compound; symmetry; method; remark; result; experiment
tetragonal PrY3Zn2; P4/mmm, No. 123; r²SCAN, for the best-conducting or the mean polarisation; above a zero of ε1 at 2.11 eV that is too damped to count; lowest plasmon energy for the electric field along the most conductive direction or averaged over directions 12.24 eV; -
MgCdSe2; P-4m2; G0W0 from r²SCAN; -; "onset energy of fast electron-initiated impact ionization (G0W0) 8 eV; calculated G0W0 band gap used for the impact ionization rates 3.02 eV; G0W0 onset energy for rapid impact ionization by hot holes 11.9 eV; G0W0 quasiparticle lifetime of electrons 15 eV above the conduction band minimum 0.66 fs"; -
AlCl3; C2/m; r²SCAN+rVV10; -; cell volume per atom 22.1 Å³ per atom; volume 22.09 Å³/atom (diffraction)
orthorhombic Er4O4S3 (101); Amm2, No. 38; r²SCAN+rVV10; may be polar; E_surf 1.23 J m-2; -
Li2CdSnS4; Pmn21; r²SCAN+rVV10; -; "κ_L along a at 300 K (BTE, r2SCAN) 7.47 W/mK; lattice contribution to the thermal conductivity along b at 300 K (Boltzmann transport, r2SCAN meta-GGA) 3.13 W/mK; κ_L along c at 300 K (r2SCAN-BTE) 5.33 W/mK; MFP below which phonons contribute 50% of κ_lat at 300 K (r²SCAN, BTE) 85.2 nm; direction-averaged phonon thermal conductivity of the isotopically pure crystal at 300 K from the Boltzmann transport equation with r2SCAN 5.46 W/mK; fractional four-phonon contribution to the inverse lifetime of heat-carrying phonons at 300 K from Boltzmann transport theory at the r2SCAN level 13.1 %"; -
orthorhombic Hf2O; Pnnm, No. 58; DFT-r2SCAN; -; ΔH_f -1.92 eV/atom; -
rhombohedral Ti4V3; R-3m, No. 166; r²SCAN, from the Fermi surface; -; mean plasma frequency 2.69 eV; -
orthorhombic SrMgSn; Pnma, No. 62; DFT-r2SCAN; only rough, in a semimetal; second-highest principal plasma energy divided by the highest 0.78; -
rock salt ZrN; -; r²SCAN, Reuss's bound at 300 K; -; Reuss bulk modulus K_R at 300 K (r2SCAN) 253.8 GPa; bulk modulus 248 GPa
Ni2SiO4 olivine; -; r²SCAN+U; -; ΔH_f -2.05 eV/atom; formation enthalpy -1397 kJ/mol (olivine, 298.15 K, combined solution calorimetry and phase equilibria)
monoclinic ScZr5N6; C2/m, No. 12; DFT-r2SCAN; -; ΔH_f -2.00 eV/atom; -
pyrite-type PtSb2 (111); -; DFT-r2SCAN; -; vacuum work function 4.59 eV; -